Benchmark for BaCo2(AsO4)2 (R-3)

### Curie-Weiss temperature
| source | value | notes |
|---|---|---|
| r2SCAN+U | 35 K | calculated |
| experiment | -90 K | single crystal, along c, Curie-Weiss fit above 150 K |
| experiment | 35 K | single crystal, in the basal plane, Curie-Weiss fit above 150 K |

### Lattice constant a
| source | value | notes |
|---|---|---|
| PBE+U | 5.059 Å | calculated |
| DFT-PBE | 5.004 Å | calculated |
| experiment | 5 Å | 4.2 K |
| experiment | 5.007 Å | 293 K, diffraction |

### Lattice constant c
| source | value | notes |
|---|---|---|
| PBE+U | 24.1 Å | calculated |
| DFT-PBE | 24.5 Å | calculated |
| experiment | 23.491 Å | 293 K, diffraction |

### Volume
| source | value | notes |
|---|---|---|
| PBE+U | 13.7 Å³/atom | calculated |
| DFT-PBE | 13.62 Å³/atom | calculated |
| DFT-r2SCAN | 13.06 Å³/atom | calculated |
| r2SCAN+U | 13.13 Å³/atom | calculated |
| MACE-MPA-0 (machine-learned potential) | 14.1 Å³/atom | calculated |
| experiment | 13.08 Å³/atom | 293 K, diffraction |